hexagonal MnB2 [P6/mmm], -1.6% biaxial strain in the (0001) plane by PBEsol → V/N 7.3 Å³ per atom [measured: unstrained MnB2 (P6/mmm): volume 7.92 Å³/atom (diffraction)]